First-principles data

TiPd2Sb (P4/mmm) / DFT (PBEsol) / computed band gap: 0.00 eV
Ga2AlBP4 (Amm2), -4.5% uniaxial strain along [010], other dimensions held / DFT (r2SCAN) / computed band gap: 0.94 eV
InAlPAs (Pmm2), -0.75% uniaxial deformation along [001] / hybrid DFT (HSE06) / computed band gap: 1.66 eV
CaZnAl (P-62m) / HISS / computed band gap: 0.00 eV
NbSe4 (P4/mcc) / DFT-LDA / computed band gap: 0.00 eV
BaMgPF (P4/nmm) / rev-vdW-DF2 / computed band gap: 1.99 eV
TiNb7 (P4/mmm) / hybrid DFT (HSE06) / computed band gap: 0.00 eV; vs experimental value: Nb0.875Ti0.125 (alloy, Im-3m): band gap 0 eV (a metal, no gap)
YZrZn2 (Amm2) / HISS / computed band gap: 0.00 eV
TiRh (Cmmm) / HISS / computed band gap: 0.00 eV; vs experimental value: TiRh (phase not stated): band gap 0 eV (a metal, no gap)
Mg4Te3Se (Pm-3m) / PBEsol0 / computed band gap: 1.65 eV
RbCdIrBr6 (P312) / hybrid DFT (HSE06) / computed band gap: 3.41 eV
4H-tin disulfide / evGW0@r2SCAN / computed band gap: 2.63 eV; vs experimental value: band gap 2.22 eV (4-layer polytype, optical absorption)